Calculations on a FeCo6Pd(11-20) slab [#156] (3.8 Å thin film) with PET-OMat-S (machine-learned potential) yield a surface energy of 2.25 J/m2.

Calculations on a ScPb2BiO6(010) slab [#14] (8.8 Å thin film) with HSE06 yield an electron affinity of 4.16 eV.

With MS-B86bl, we obtain for V_Au⁰ (next to 3 Ag, 1 Au and 8 Pd) in Pd4Au2Ag [#1] (28 atoms/cell) a density of states within about 0.4 eV of the Fermi level of 1.093 states/eV per atom.

With GGA-PBEsol, we obtain for Vac_O⁰ (next to 2 Ti and 1 W) in W2TiVO8 [#10] (24 atoms/cell) (remark: not the ground state) a density of states within about 0.4 eV of the Fermi level of 0.550 states/eV per atom, a spin polarisation near the Fermi level of 2.19 %, a net spin moment of the cell of 1.857 μB and a largest spin moment on one atom of 1.279 μB.

Calculations on BaPt2In [#166] with r²SCAN yield a density of states within about 0.2 eV of the Fermi level of 0.393 states/eV per atom and a mean Fermi velocity of 5.859 10⁵ m/s.

Calculations on Sb_Sn (site 1 of 2) in Mg3Sn2ZnO6 [#6] (1 of 4 replaced) with HSE06+D3(BJ) yield a computed widest gap near the Fermi level of 1.215 eV and a computed gap between filled and empty levels of 0.000 eV.

With rev-vdW-DF2, we obtain for a (100)-oriented slab of Ag4In5 (film thickness ~10 Å) (remark: doubtful) a density of states within about 0.2 eV of the Fermi level of 0.391 states/eV per atom.

With r²SCAN, we obtain for NbAl2W12 [#87] a density of 16.40 g/cm³, a mean distance to the nearest neighbour of 2.707 Å, a lattice constant a of 7.070 Å, a lattice constant c of 9.535 Å, a mean distance from Al to its 14 nearest neighbours of 2.928 Å and a mean distance from Nb to its 14 nearest neighbours of 2.940 Å.

Calculations on MgV2O4 [I41/amd] with PBEsol+U yield a density of states within about 0.4 eV of the Fermi level of 0.409 states/eV per atom and a largest spin moment on one atom of 1.814 μB. In experiments on it, the ordered moment is 0.7 μB (for V, neutron diffraction).

With r²SCAN+SOC, we obtain for a ScTiIr(10-10) slab [#189] (15.0 Å thin film) a work function of 3.37 eV.

Calculations on the (100) surface of ZrTaAg [P4/nmm] (8.5 Å film) with r²SCAN+rVV10 (remark: doubtful: it includes the strain energy of another functional's geometry) yield a surface energy of 2.20 J/m2.

With B1WC, we obtain for SrPbO2 [#123] (remark: doubtful: it includes the strain energy of another functional's geometry) an energy of mixing from SrO and PbO in the Fm-3m structure of -51.10 meV/atom.

Calculations on Ta_Mg⁰ in Mg2Ta2Ir3 [#166] (28-atom supercell, referenced to the pure elements) with GGA-PBEsol yield a defect formation energy of 0.71 eV.

Calculations on Sr2Y2Cu2SeSTe4 [#38] with PET-OMat-S+D3(BJ) (machine-learned potential) yield a volume of 25.8 Å³/atom.

Calculations on As_N in δ-WN (1 of 18 replaced) with GGA-PBEsol yield a density of states within about 0.4 eV of the Fermi level of 0.492 states/eV per atom.

Calculations on H_O (site 1 of 6) in Y4Zr3O12 [#2] (1 of 24 replaced) with r²SCAN+D3(BJ) yield a net spin moment of the cell of 1 μB and a largest spin moment on one atom of 0.199 μB.

With LDA, we obtain for an ultrathin sheet of Sn2SSe3 [#166] (2-layer stack) a computed band gap of 0.58 eV.

Calculations on HfAgZn [#129] with HSE06 (remark: doubtful: it includes the strain energy of another functional's geometry) yield an energy of formation of -0.10 eV/atom.

Calculations on a TaMoO4(100) slab [#109] (3.4 Å thin film) with r²SCAN yield a surface energy of 1.51 J/m2.

With r²SCAN, we obtain for P_As (site 1 of 3) in Al5As3Sb2 [#160] (1 of 21 replaced) a substitution energy of -0.07 eV.

With HSE06, we obtain for a VO2(110) slab [#63] (4.7 Å thin film) a net moment of 0.33 μB/atom.

With HSE06, we obtain for Pt_Cu in La2CoCuC [#123] (1 of 6 replaced) a substitution energy of -1.91 eV.

With HSE12, we obtain for the (010) surface of Y7Pt2Se2 [Imm2] (15.1 Å film) a density of states within about 0.2 eV of the Fermi level of 0.609 states/eV per atom.

With r²SCAN+D3(BJ), we obtain for Cd_Nb (site 3 of 3) in 4H-NbSe2 [#187] (1 of 12 replaced) a density of states within about 0.4 eV of the Fermi level of 0.659 states/eV per atom.

Calculations on Ga_Si (next to 6 Co, 1 Fe and 6 Si) in FeCo3Si4 [#146] (1 of 16 replaced) with GGA-PBEsol yield a substitution energy of 0.93 eV.

With TM, we obtain for Hf_Ta (site 1 of 3) in Ta2S3 [#182] (1 of 24 replaced) a density of states within about 0.4 eV of the Fermi level of 0.450 states/eV per atom.

Calculations on a Hf5Rh4Zn(110) slab [#123] (9.3 Å thin film) with GGA-PBEsol yield a density of states within about 0.2 eV of the Fermi level of 0.663 states/eV per atom.

Calculations on Re_Al in MnAl [#221] (1 of 16 replaced) with MACE-MPA-0 (machine-learned potential) yield a substitution energy of 0.19 eV.

With GGA-PBEsol, we obtain for P_N in AgH3NBr [#11] (1 of 12 replaced) a computed widest gap near the Fermi level of 2.271 eV and a computed gap between filled and empty levels of 2.271 eV.

Calculations on the (110) surface of Y2CoAl [P4/mmm] (4.8 Å film) with r²SCAN (remark: doubtful) yield a spin polarisation near the Fermi level of -65.36 %.

With HSE06, we obtain for a MnRhCoZn(110) slab [#216] (8.2 Å thin film) a computed band gap of 0.00 eV.

Calculations on Ti_Sc in Sc2Pt9Ni [#123] (1 of 4 replaced) with PBEsol+DMFT yield a largest lasting moment of a d shell in the paramagnet of 0.541 μB and a largest instantaneous moment of a d shell of 1.559 μB.